Calculated properties

When MgCaO2 (Pmmn, orthorhombic) is calculated with DFT (r2SCAN), the volume is 11.7 Å³ per atom.
When Mg2SbAsSe6 (R3, rhombohedral) is calculated with rev-vdW-DF2, the volume is 25.8 Å³ per atom.
We ran SevenNet-l3i5 (machine-learned potential) on Y6Ga2O (Fm-3m, cubic) and found that its volume is 23.4 Å³ per atom.
When ZnAlGaSe2S2 (P222, orthorhombic) is calculated with DFT (LDA), the volume is 21.3 Å³ per atom.
We ran PET-OMAD-S+D3(BJ) (machine-learned potential) on Ba2MgH6 (P-3m1) and found that its volume is 13.0 Å³ per atom.
When Cu2GaBSe2S2 (Ama2, orthorhombic) is calculated with PET-MAD-S 1.6 (machine-learned potential), the volume is 17.9 Å³ per atom.
In the lab, LaIr2Si2 (I4/mmm) shows a volume of 17.18 Å³/atom (diffraction). When LaIr2Si2 (P4/nmm, tetragonal) is calculated with DFT (r2SCAN), the volume is 17.6 Å³ per atom.
We ran DFT (PBEsol) on CaAgO2 (C2/m, monoclinic) and found that its volume is 13.2 Å³ per atom.
When Co3Cu4 (I4mm, tetragonal) is calculated with DFT (PBEsol), the volume is 10.9 Å³ per atom.
When MgZn3In4As4Se4 (R3m, rhombohedral) is calculated with SOGGA, the volume is 25.7 Å³ per atom.
We ran TM on RuRh4 (C2/m) and found that its volume is 13.7 Å³ per atom.
We ran DFT (r2SCAN) on TaTi3Pt2Al6 (P3m1, trigonal) and found that its volume is 15.5 Å³ per atom.
We ran DFT (r2SCAN) on Li2HCl (R-3m, rhombohedral) and found that its volume is 13.0 Å³ per atom.
We ran DFT (PBEsol) on LaNb2O6 (C2/m) and found that its volume is 14.0 Å³ per atom.
We ran DFT (PBEsol) on Zr4Zn6AlSn5 (Fmmm, orthorhombic) and found that its volume is 18.6 Å³ per atom.
We ran DFT (PBEsol) on Mn4Ir3PtSn4 (P-43m, cubic) (remark: not the ground state) and found that its volume is 18.7 Å³ per atom.
When CsI2Br (Pnma) is calculated with DFT (PBEsol), the volume is 42.5 Å³ per atom.
As measured, Ba2SnO4 (I4/mmm) has a volume of 16.17 Å³/atom (diffraction). We ran DFT (PBEsol) on Ruddlesden-Popper Ba2SnO4 (I4/mmm, tetragonal) and found that its volume is 16.2 Å³ per atom.
We ran DFT (r2SCAN) on Ca2ScAl2Se6 (C2, monoclinic) and found that its volume is 23.7 Å³ per atom.
We ran MACE-MPA-0 (machine-learned potential) on Co2Ni2IrAl5 (C2/m) and found that its volume is 12.3 Å³ per atom.
We ran DFT (r2SCAN) on Pt2Pd7 (P-62m, hexagonal) and found that its volume is 15.2 Å³ per atom.
When KLi2AgI4 (Aem2, orthorhombic) is calculated with DFT (PBEsol), the volume is 37.2 Å³ per atom.
Experiment gives CoPt (P4/mmm) a volume of 13.34 Å³/atom (diffraction). We ran MACE-MPA-0 (machine-learned potential) on CoPt (P-3m1) and found that its volume is 13.8 Å³ per atom.
When Hf4AuSiC2 (Amm2, orthorhombic) is calculated with DFT (r2SCAN), the volume is 15.9 Å³ per atom.
As measured, KLiCrO4 (Pna21) has a volume of 15.01 Å³/atom (diffraction). We ran r²SCAN+rVV10 on KLiCrO4 (I-4) and found that its volume is 17.0 Å³ per atom.
We ran PET-OMAD-S (machine-learned potential) on Lu3Au5 (P-62m, hexagonal) and found that its volume is 20.6 Å³ per atom.
When SrYCuS3 (P21/m, monoclinic) is calculated with DFT (PBEsol), the volume is 21.8 Å³ per atom.
When Bi2S2Te (C2/m, monoclinic) is calculated with rev-vdW-DF2, the volume is 28.9 Å³ per atom.
When Nb2Ni (P4/nmm, tetragonal) is calculated with DFT (r2SCAN), the volume is 15.5 Å³ per atom.
We ran PET-OMAD-S (machine-learned potential) on Y2PtSi (Amm2, orthorhombic) and found that its volume is 21.7 Å³ per atom.
We ran DFT (PBEsol) on Au2InSbO4 (P2/m, monoclinic) and found that its volume is 15.7 Å³ per atom.
When Hf2Pt9In (P4/mmm, tetragonal) is calculated with DFT (r2SCAN), the volume is 16.1 Å³ per atom.